PbZn2PSb (space group P4mm); GGA-PBE; atomic volume: 26.0 A^3/atom
ZrCoSi4 (space group Amm2); PET-OMat-S (machine-learned potential); atomic volume: 14.3 A^3/atom
SnSi5Ge5C (space group Pm), -2% uniaxial strain along [100]; GFN1-xTB (tight binding); atomic volume: 21.0 A^3/atom
SiZrO4 (space group P-4m2), at 3 GPa; GGA-PBEsol; atomic volume: 9.8 A^3/atom; vs lab value: SiZrO4 (I41/amd) at ambient pressure: volume 10.94 Å³/atom (diffraction)
CaMg14Zr (space group P-6m2); LDA; atomic volume: 22.4 A^3/atom
Ga8P3NAs4 (space group R3m), -0.75% biaxial strain in the (0001) plane; GFN1-xTB (tight binding); atomic volume: 21.7 A^3/atom
epsilon-CoSi; GGA-PBE; atomic volume: 10.9 A^3/atom
SnSiO4 (space group Pmmm); r²SCAN; atomic volume: 10.1 A^3/atom
Ge3Si (space group C2/m); r²SCAN; atomic volume: 22.2 A^3/atom
anatase-type ZrO2; SCAN; atomic volume: 14.3 A^3/atom; vs lab value: ZrO2 (P21/c): volume 11.73 Å³/atom (298 K, diffraction)
FeCoGa2 (space group P4/mmm), -2.4% uniaxial strain along [110]; GGA-PBEsol; atomic volume: 11.4 A^3/atom
LaCo4C (space group P6/mmm); GGA-PBE; atomic volume: 12.7 A^3/atom
SrFeCO2 (space group P4/mmm); SevenNet-0 (machine-learned potential); atomic volume: 11.8 A^3/atom
GdFe4Al8 (space group I4/mmm); GGA-PBEsol; atomic volume: 14.2 A^3/atom
TaHfC (space group P3m1); GGA-PBE; atomic volume: 15.1 A^3/atom
Zr2As2S (space group P63/mmc); PET-MAD-S 1.6 (machine-learned potential); atomic volume: 22.2 A^3/atom
LaGaSe3 (space group Pm-3m); GGA-PBE; atomic volume: 25.1 A^3/atom
SnPbSeTe (space group P4/mmm); PET-OMAD-S (machine-learned potential); atomic volume: 30.0 A^3/atom
LaLuTi2O6 (space group I-42m); GGA-PBEsol; atomic volume: 11.4 A^3/atom
ZrNbCN (space group R3m); GGA-PBEsol; atomic volume: 11.5 A^3/atom
Al (space group P6/mmm); EAM (force field); atomic volume: 17.4 A^3/atom; vs lab value: Al (Fm-3m): volume 16.41 Å³/atom (diffraction)
SnSiGe2 (space group Pmm2), -2% biaxial strain in the (010) plane; GGA-PBEsol; atomic volume: 24.2 A^3/atom
LaFe2AsN (space group Cmcm); GGA-PBEsol; atomic volume: 14.0 A^3/atom
Sr2SnTiO6 (space group Pmm2); MACE-MPA-0 (machine-learned potential); atomic volume: 13.1 A^3/atom
SiSn (space group P3m1), +1% biaxial strain in the (11-20) plane; GGA-PBEsol; atomic volume: 27.1 A^3/atom
BaSnHf2O6 (space group Pmm2), +0.8% biaxial strain in the (001) plane; r²SCAN; atomic volume: 14.4 A^3/atom
L10 NiPt; r²SCAN; atomic volume: 13.0 A^3/atom
Ni2PCl (space group P-4m2); GGA-PBE; atomic volume: 15.9 A^3/atom
MoAlB MAB phase, at 10 GPa; r²SCAN; atomic volume: 11.1 A^3/atom; vs lab value: MoAlB (Cmcm) at ambient pressure: volume 11.61 Å³/atom (diffraction)
FeSe (space group P63/mmc), spins alternating (0001) planes; GGA-PBEsol; atomic volume: 13.8 A^3/atom; vs lab value: FeSe (P63/mmc): volume 17.06 Å³/atom (diffraction)
ScB5N6 (space group P3m1); PBE+D3(BJ); atomic volume: 10.5 A^3/atom
K2GeSnBr6 (space group P4/m), at 4 GPa; LDA; atomic volume: 28.3 A^3/atom